CeIr3Si2 (Imma): calculated and measured properties

### Volume
| source | value | notes |
|---|---|---|
| DFT (PBE) | 16.55 Å³/atom | calculated |
| r2SCAN meta-GGA | 16.38 Å³/atom | calculated |
| lab | 16.33 Å³/atom | diffraction |